Computed values

With HSE06, as a correction to r²SCAN+rVV10, we obtain for the (110) surface of BiNb2O6F (space group Imma) (remark: the crystal distorts in a learned potential) an IP (HSE06) of 8.09 eV and a depth of the HSE06 conduction band minimum below the vacuum level of 4.53 eV.

Calculations on the (010) surface of ZrSnF6 (space group P2/c) with HSE06, as a correction to r²SCAN+rVV10 yield an IP (HSE06) of 6.75 eV and a HSE06 electron affinity of the most stable surface of 1.69 eV.

With HSE06, as a correction to r²SCAN+rVV10, we obtain for the (111) surface of Cu2ZnSiTe2Se2 (space group C2) (remark: from the mean of two faces 0.5 eV apart) an IP (HSE06) of 5.94 eV and a depth of the HSE06 conduction band minimum below the vacuum level of 4.38 eV.

With HSE06, as a correction to r²SCAN+rVV10, we obtain for the (001) surface of sodium cadmium sulfate (space group C2/c) an IP (HSE06) of 7.99 eV and a HSE06 electron affinity of the most stable surface of 1.88 eV.

With HSE06, as a correction to r²SCAN+rVV10, we obtain for the (0001) surface of CsRbSn2O3 (space group R-3m) an IP (HSE06) of 2.63 eV and a depth of the HSE06 conduction band minimum below the vacuum level of 1.03 eV.

Calculations on the (110) surface of chalcopyrite silver aluminum ditelluride with HSE06, as a correction to r²SCAN+rVV10 yield an IP (HSE06) of 5.66 eV and a depth of the HSE06 conduction band minimum below the vacuum level of 3.55 eV.

With HSE06, as a correction to r²SCAN+rVV10, we obtain for the (110) surface of indium pyrosilicate (space group C2/m) an IP (HSE06) of 8.60 eV and a HSE06 electron affinity of the most stable surface of 3.83 eV.

With HSE06, as a correction to r²SCAN+rVV10, we obtain for the (100) surface of SiAs4Se8 (space group F-43m) an IP (HSE06) of 5.27 eV and a depth of the HSE06 conduction band minimum below the vacuum level of 4.23 eV.

With HSE06, as a correction to r²SCAN, we obtain for the (010) surface of scandium orthotantalate (space group C2/c) (atoms: as cut, against: SiC) an IP (HSE06) of 8.79 eV and a depth of the HSE06 conduction band minimum below the vacuum level of 3.37 eV.

With HSE06, as a correction to r²SCAN+rVV10, we obtain for the (10-14) surface of KLaTe2 (space group R-3m) (remark: about 0.5 eV less on a face of like energy) an IP (HSE06) of 5.11 eV and a depth of the HSE06 conduction band minimum below the vacuum level of 2.91 eV.

Calculations on the (0001) surface of Ga4GeC4 (space group P6_3mc) with HSE06, as a correction to r²SCAN+rVV10 yield an IP (HSE06) of 3.53 eV and a depth of the HSE06 conduction band minimum below the vacuum level of 2.01 eV.

With HSE06, as a correction to r²SCAN+rVV10, we obtain for the (110) surface of zinc blende gallium monophosphide an IP (HSE06) of 5.72 eV and a depth of the HSE06 conduction band minimum below the vacuum level of 3.51 eV. In the lab, it shows an ionisation energy of 6.01 eV ((110) face) and an electron affinity of 3.74 eV ((110) face, photoemission ionisation energy less the band gap).